Computed values

Calculations on a nanosheet of Hf3TaS3Se5 with DFT-r2SCAN (remark: doubtful) yield an average DOS within approximately ±0.4 eV of the Fermi level of 0.234 states/eV per atom.

Calculations on ScPdZnAl (110) (space group F-43m, No. 216) (4.5 Å thick film) with DFT-PBE yield a WF of 3.86 eV.

With DFT-PBE, we obtain for a nanosheet of WMoS4 (space group C2/m, No. 12) (1 layer thick) (remark: doubtful: it includes the strain energy of another functional's geometry) a formation energy of -0.89 eV/atom.

Calculations on a nanosheet of β-GaSe (1 layer thick) with HSE06@PBE yield a theoretical VBM–CBM gap of 2.90 eV. In experiments on GaSe (P63/mmc), the optical gap is 3.3 eV (nanostructure, 1 layer, cathodoluminescence).

Calculations on the (001) surface of MnFe2CoNi2 (space group P2/m) (18.3 Å film) with DFT-PBE yield a magnetic moment per atom of 1.99 Bohr magnetons per atom.

Calculations on Sn2SSe3 (space group Cm, No. 8) with PBE+D3(BJ) (remark: doubtful) yield an electron effective mass m* of 0.29 m₀.

With DFT-PBE, we obtain for TaNb3 (110) (space group Fm-3m, No. 225) (9.4 Å thick film) a mean nearest-neighbour distance of 2.774 Å, a height difference between the highest and lowest nuclei in the film of 6.847 Å and a min. internuclear distance of 2.763 Å.

With DFT-PBEsol, we obtain for neutral antisite gallium on the nitrogen sublattice (next to 3 Al and 1 Ga) in GaAlN2 (space group P3m1, No. 156) (simulation box of 36 atoms) an average outward displacement of the defect's nearest neighbors of 0.329 Å and a largest displacement of a host atom of 0.343 Å.